DFT results

formula	symmetry	functional	remark	V/N [Å^3/atom]	expt.
half-Heusler LiZnN	-	HSE06	-	9.6	volume 9.67 Å³/atom (diffraction)
K3Ta2AsS11	Cc	HSE06	-	26.4	volume 24.22 Å³/atom (100 K, diffraction)
PdIn	Pm-3m, #221	optB86b-vdW	-	17.5	-
Bi3(TeO6)(BO3)	P63	vdW-DF-cx	-	13.9	volume 13.97 Å³/atom (293 K, diffraction)
Nd4InSbS9	P4_32_12, #96	r2SCAN	-	24.3	volume 23.53 Å³/atom (293 K, diffraction)
chalcopyrite CdGeAs2	-	PBEsol	-	25.0	-
Heusler Ru2MnGa	Fm-3m	OFR2	-	13.0	-
NaSb	P2_1/c, #14	MS2	-	29.4	volume 29.80 Å³/atom (diffraction)
sulvanite Cu3NbSe4	P-43m, #215	BEEF-vdW	-	24.0	-
Sn2P2S6	Pc, #7	BEEF-vdW	-	26.0	volume 22.86 Å³/atom (diffraction)
AsSeI	P2_1/c, #14	RPBE	it relaxed far from the starting structure	56.8	volume 30.09 Å³/atom (diffraction)
α-VIr	Cmmm, #65	LAK	-	14.0	volume 13.67 Å³/atom (diffraction)
skutterudite LaRu4P12	-	r2SCAN, at 300 K with vibrations	-	15.7	-
IrSe2	Pnma	PBE	-	20.2	volume 19.35 Å³/atom (diffraction)
Rb2AgVS4	Fddd, #70	vdW-DF3-opt2	-	27.0	volume 28.16 Å³/atom (diffraction)
cubic perovskite RbCaF3	-	r2SCANh	-	17.6	volume 17.56 Å³/atom (diffraction)
jeppeite (K2Ti6O13)	-	vdW-DF-cx	-	12.6	volume 12.73 Å³/atom (diffraction)
Pr2Te4O11	C2/c, #15	PBE	-	16.4	volume 14.89 Å³/atom (diffraction)
Ti2Ga	P6_3/mmc, #194	vdW-DF3-opt2	-	15.8	volume 16.15 Å³/atom (diffraction)
ZrSiO4	I41/amd	rev-vdW-DF2	-	11.1	volume 10.93 Å³/atom (diffraction)
AlBr3	P2_1/c, #14	LAK	-	32.9	volume 34.16 Å³/atom (293 K, diffraction)
rock-salt MnO	-	PBE+U	-	11.5	volume 10.97 Å³/atom (diffraction)
B2 RuGa	-	optB86b-vdW	-	13.6	volume 13.64 Å³/atom (diffraction)
GdPt	Pnma, #62	HSE06	-	22.8	volume 22.25 Å³/atom (diffraction)